| formula | symmetry | method | volume per atom [A^3/atom] | measured |
|---|---|---|---|---|
| Sb2S3 | R-3m | PBE+D3 | 24.5 | Sb2S3 (Pnma): volume 24.37 Å³/atom (diffraction) |